First-principles data

compound  space group  system  functional  volume [Å^3/atom]  measured
Pb4SSe3  P4/mmm  -  PBEsol  27.8  -
SnSSe  P$\bar{3}$m1  -  rev-vdW-DF2  24.4  -
Zn$_{3}$HgSe$_{2}$Te$_{2}$  P3m1  biaxially strained by -1.5% in the (0001) plane  PBE  27.6  -
hcp Y  P63/mmc  at 2 GPa  r2SCAN  32.0  Y (P63/mmc) at ambient pressure: volume 33.01 Å³/atom (diffraction)
SnPd  Pnma  biaxially strained by -0.5% in the (010) plane  RPBE  20.6  unstrained SnPd (Pnma): volume 18.74 Å³/atom (diffraction)
W$_{3}$Ta$_{2}$ZrC$_{6}$  Cm  uniaxial [010] strain of +0.8%  PBE  11.2  -
NbW$_{2}$MoC$_{4}$  Pmm2  P = 5 GPa  r2SCAN  10.6  -
WMoC  P3m1  -  PBEsol  12.3  -
PbAu$_{2}$P$_{2}$  Cmcm  biaxially strained by +0.75% in the (001) plane  PET-OMAD-S (machine-learned potential)  20.8  unstrained PbAu2P2 (Cmcm): volume 20.64 Å³/atom (diffraction)
Ga3NO3  P63/m  -  PET-MAD-S 1.6 (machine-learned potential)  13.0  -
Zr2CN  P4/mmm  -  PBE  12.6  -
TiCrCN  Cm  -  PBEsol  9.0  -
beta-quartz silica  -  -  PBEsol  14.0  volume 13.23 Å³/atom (diffraction)
Hg$_{2}$CdMgTe$_{4}$  Pmm2  uniaxial [001] strain of -1.5%  PET-MAD-S 1.6+D3(BJ) (machine-learned potential)  34.2  -
HfAl$_{4}$C$_{4}$  P$\bar{3}$m1  -  SevenNet-0 (machine-learned potential)  11.8  -
VMoW$_{2}$S$_{8}$  Pmm2  -  PBE+D3(BJ)  17.1  -
ordered Si$_{2.5}$Ge$_{0.5}$N$_{4}$  Cc  biaxially strained by +2% in the (001) plane  CHGNet 0.3.0 (machine-learned potential)  11.3  -
PtTe  R-3m  -  rev-vdW-DF2  23.2  volume 22.65 Å³/atom (diffraction)
monoclinic molybdenum ditelluride  -  uniaxial [010] strain of -0.5%  r2SCAN+D3(BJ)  25.7  unstrained MoTe2 (P63/mmc): volume 24.96 Å³/atom (diffraction)
ordered PbS$_{0.5}$Se$_{0.5}$  P4/mmm  biaxially strained by +2.4% in the (001) plane  SCAN  28.9  -
ordered Ga$_{0.5}$Al$_{0.5}$  Cm  -  WC  17.0  -
ordered In$_{0.5}$Ga$_{0.5}$N  P$\bar{6}$m2  -  r2SCAN  13.2  -
Cu3Au3Sn2  P-6m2  -  MACE-MPA-0 (machine-learned potential)  17.5  -
Se  P3121  -1% biaxial strain in the (0001) plane  vdW-DF2  30.6  unstrained Se (P3121): volume 26.10 Å³/atom (diffraction)